Calculated properties

[r²SCAN] Mo2Ta2Se3Te5, 2D sheet: DOS within ~0.2 eV of EF = 0.392 states/eV per atom
[PBEsol] rock-salt tin antimonide: Poisson's ratio (Hill) = 0.294, isotropic aggregate VP = 3.707 km/s, transverse sound velocity vt of the polycrystalline aggregate = 2.002 km/s, θD^el = 218.9 K; vs observed: SnSb (rhombohedral, incommensurately modulated superlattice, R-3m): Debye temperature 208 K (calorimetric, specific heat)